First-principles data

According to r2SCAN, Ni4Pd8PtCo3 (space group R3m, no. 160) (external pressure of 16 GPa) has a magnetic moment of 0.7 Bohr magnetons per atom. According to WC, a sheet of CrTe2 has a magnetic moment of 0.8 Bohr magnetons per atom. At the PBE level, Heusler SnMnNi2 (space group Fm-3m, no. 225) shows a magnetic moment of 1.0 Bohr magnetons per atom. Measurements on it find a net moment of 1.01 μB/atom. At the LDA level, NaMnO2 (space group P-1) (-3.6% biaxial strain in the (001) plane, other dimensions held) shows a magnetic moment of 0.0 Bohr magnetons per atom.